Q: What does DFT (r2SCAN) give for hexagonal AlAuCa (P6̄2m)?
A: The a-axis length is 7.196 Å, the c-axis length is 4.276 Å, the volumetric mass density is 6.859 g/cm3, the mean NN distance is 2.836 Å and the shortest interatomic distance d_min is 2.719 Å.

Task: estimate the DFT (PBEsol) result for Hf incorporated on the La sublattice in rhombohedral BaLaNO (R3m) (1 in 7).
Answer: a-axis length 3.709 Å, c-axis length 18.79 Å, mean dopant–neighbour distance over the 6 closest atoms 2.318 Å and volume change per atom -3.550 %

Q: What does DFT (r2SCAN) give for Ag incorporated on the Ni sublattice in tetragonal Ni₂Si₂Yb (I4/mmm) (1 in 10)?
A: The a-axis length is 3.955 Å, the c-axis length is 9.602 Å, the mean dopant–neighbour distance over the 4 closest atoms is 2.456 Å and the volume change per atom is 2.454 %.

Task: estimate the DFT (r2SCAN) result for δ-Al₃Ni₂.
Answer: a-axis length 4.001 Å, c-axis length 4.874 Å, volumetric mass density 4.873 g/cm3, mean NN distance 2.421 Å and shortest interatomic distance d_min 2.418 Å
Experiment gives it a = 4.036, c = 4.901 Å (hexagonal) and a density of 4.9 g/cm³.

Q: What does DFT (r2SCAN) give for O substituting for F in Rb2NaTiF6 (Fm-3m) (1 in 24)?
A: The a-axis length is 8.490 Å, the mean shortest interatomic distance from the doping site is 1.697 Å and the volume change per atom is -0.032 %.

Task: estimate the r2SCAN+rVV10 result for Tl substituting for Ge in GeSb2Te4 (R3m) (1 in 4).
Answer: a-axis length 4.243 Å, c-axis length 42.88 Å, mean dopant–neighbour distance over the 3 closest atoms 3.022 Å and volume change per atom 1.003 %

Q: What does hybrid DFT (HSE06) give for NaFeGe2O6 (C2/c) (remark: not the ground state)?
A: The a-axis length is 10.09 Å, the b is 8.936 Å, the c-axis length is 5.548 Å, the volumetric mass density is 4.474 g/cm3, the mean NN distance is 1.822 Å and the ∠(a, c) of the conventional cell is 108.2 deg.
As measured, NaFeGe2O6 (C2/c) has a = 10.008, b = 8.948, c = 5.523 Å (295 K, on the paper's own axes).

Task: estimate the hybrid DFT (HSE06) result for Cd incorporated on the Sn sublattice in tetragonal O₈SiSn₆ (I4̄m2) (1 in 12).
Answer: a-axis length 7.427 Å, c-axis length 9.822 Å, mean dopant–neighbour distance over the 2 closest atoms 2.175 Å and volume change per atom -3.087 %

Q: What does DFT (r2SCAN) give for trigonal AgGaZn (P3m1)?
A: The a-axis length is 2.941 Å, the c-axis length is 6.509 Å, the volumetric mass density is 8.274 g/cm3, the mean NN distance is 2.719 Å and the shortest interatomic distance d_min is 2.707 Å.

Q: What does DFT (r2SCAN) give for In incorporated on the Hg sublattice (next to 3 S and 1 Se) in monoclinic Hg₃S₂Se (Cm) (1 in 18)?
A: The a-axis length is 7.405 Å, the b is 12.84 Å, the c-axis length is 6.915 Å, the mean dopant–neighbour distance over the 4 closest atoms is 2.535 Å and the volume change per atom is 0.717 %.

Q: What does DFT (r2SCAN) give for TaPt2Al5 (Fmmm) (remark: doubtful: a reported test of magnetic order or of stability may not show what is said of it)?
A: The a-axis length is 5.563 Å, the b is 5.564 Å and the c-axis length is 15.82 Å.

Task: estimate the DFT (r2SCAN) result for K substituting for Cs in Cs2ThCl6 (Fm-3m) (1 in 8).
Answer: a-axis length 10.79 Å, mean dopant–neighbour distance over the 12 closest atoms 3.770 Å and volume change per atom -1.069 %

Q: What does hybrid DFT (HSE06) give for alpha-copper(II) pyrovanadate (remark: not the ground state)?
A: The a-axis length is 8.783 Å, the b is 20.53 Å, the c-axis length is 6.360 Å, the volumetric mass density is 3.950 g/cm3, the mean NN distance is 1.724 Å and the shortest interatomic distance d_min is 1.636 Å.
Experimentally, Cu2V2O7 (Fdd2) has a = 20.692, b = 8.413, c = 6.451 Å (alpha, orthorhombic, ceramic, 300 K, powder XRD, on the paper's own axes) and a density of 3.969 g/cm³ (α, single crystal, measured density).

Task: estimate the DFT (r2SCAN) result for tetragonal GeSi₄ (I4₁/amd).
Answer: a-axis length 3.875 Å and c-axis length 27.40 Å

Task: estimate the DFT (r2SCAN) result for cubic GeHgSr₂ (Fm3̄m).
Answer: a-axis length 7.804 Å, volumetric mass density 6.267 g/cm3, mean NN distance 3.379 Å and shortest interatomic distance d_min 3.379 Å

Q: What does DFT (r2SCAN) give for Sc3CoAl3Sn2 (P-62m)?
A: The a-axis length is 6.961 Å, the c-axis length is 4.065 Å, the volumetric mass density is 4.985 g/cm3, the mean NN distance is 2.631 Å and the shortest interatomic distance d_min is 2.548 Å.

Q: What does DFT (r2SCAN) give for Sn incorporated on the As sublattice (next to 3 As, 2 Mo and 1 V) in monoclinic As₄MoV (Cm) (1 in 24)?
A: The a-axis length is 9.126 Å, the b is 3.335 Å, the c-axis length is 7.576 Å, the mean dopant–neighbour distance over the 6 closest atoms is 2.710 Å and the volume change per atom is 1.196 %.

Task: estimate the DFT (r2SCAN) result for orthorhombic Cl₃K₂Rb (Immm).
Answer: a-axis length 4.517 Å, b 6.417 Å and c-axis length 13.59 Å

Task: estimate the DFT (r2SCAN) result for rhombohedral Al₅As₃Ga₂P₄ (R3m).
Answer: a-axis length 3.932 Å and c-axis length 67.35 Å

Task: estimate the DFT (r2SCAN) result for Re incorporated on the Ge sublattice in stannite Cu₂GeHgS₄ (I4̄2m) (1 in 4).
Answer: a-axis length 5.538 Å, c-axis length 10.39 Å, mean dopant–neighbour distance over the 4 closest atoms 2.237 Å and volume change per atom 0.169 %

Task: estimate the DFT (r2SCAN) result for monoclinic Al₃As₃GaP (Cm).
Answer: a-axis length 6.866 Å, b 3.968 Å, c-axis length 13.05 Å, volumetric mass density 3.796 g/cm3, mean NN distance 2.422 Å and mean Al–neighbor distance (4 nearest neighbors) 2.431 Å

Task: estimate the DFT (r2SCAN) result for Cs3K2AuAs2 (R-3m).
Answer: a-axis length 6.040 Å, c-axis length 27.73 Å, volumetric mass density 4.683 g/cm3, mean NN distance 3.161 Å and shortest interatomic distance d_min 2.523 Å

Q: What does DFT (r2SCAN) give for F incorporated on the O sublattice (4-fold site) in cubic Ba₃Br₂Fe₂O₅ (I2₁3) (1 in 10) (remark: not the ground state)?
A: The a-axis length is 10.12 Å, the mean shortest interatomic distance from the doping site is 2.052 Å and the volume change per atom is 0.001 %.

Task: estimate the DFT (r2SCAN) result for In incorporated on the Ag sublattice in tetragonal Ag₂MoPd₉ (P4/mmm) (1 in 4).
Answer: a-axis length 3.929 Å, c-axis length 11.94 Å, mean dopant–neighbour distance over the 12 closest atoms 2.824 Å and volume change per atom 0.604 %

Q: What does DFT (PBEsol) give for Cd incorporated on the In sublattice in tetragonal InIr₂U₂ (P4/mbm) (1 in 6)?
A: The a-axis length is 7.598 Å, the c-axis length is 3.452 Å, the mean dopant–neighbour distance over the 14 closest atoms is 3.227 Å and the volume change per atom is -0.167 %.

Task: estimate the DFT (r2SCAN) result for orthorhombic As₂Sc₅Se₂ (Cmce).
Answer: a-axis length 13.52 Å, b 7.216 Å and c-axis length 7.224 Å

Q: What does DFT (r2SCAN) give for Rb incorporated on the Ba sublattice in orthorhombic Au₂BaCa₂ (Cmc2₁) (1 in 6)?
A: The a-axis length is 4.423 Å, the b is 14.88 Å, the c-axis length is 9.637 Å, the mean dopant–neighbour distance over the 18 closest atoms is 4.046 Å and the volume change per atom is 0.062 %.

Task: estimate the DFT (r2SCAN) result for elpasolite F₆KNiRb₂.
Answer: a-axis length 8.715 Å
In the lab, it shows a = 8.73 Å (powder).

Task: estimate the DFT (r2SCAN) result for Se incorporated on the Te sublattice in rhombohedral tellurium(VI) oxide (R3̄c) (1 in 8).
Answer: a-axis length 4.905 Å, c-axis length 12.98 Å, mean dopant–neighbour distance over the 6 closest atoms 1.830 Å and volume change per atom -2.308 %

Task: estimate the DFT (r2SCAN) result for Ta incorporated on the vanadium sublattice (site 1 of 4) in trigonal Mo₃TiV₈ (P3m1) (1 in 24).
Answer: a-axis length 4.983 Å, c-axis length 8.039 Å, mean dopant–neighbour distance over the 6 closest atoms 2.568 Å and volume change per atom 1.092 %

Q: What does DFT (r2SCAN) give for Sr3SeTe2 (C2/m)?
A: The a-axis length is 8.051 Å, the b is 13.96 Å and the c-axis length is 4.630 Å.

Task: estimate the DFT (r2SCAN) result for Bi substituting for Se in a sheet of ScSbSeTe2 (1 in 4).
Answer: a-axis length 4.099 Å, b 7.426 Å, thickness between the outermost atoms 7.003 Å, mean dopant–neighbour distance over the 3 closest atoms 3.013 Å and areal strain based on area per atom 0.568 %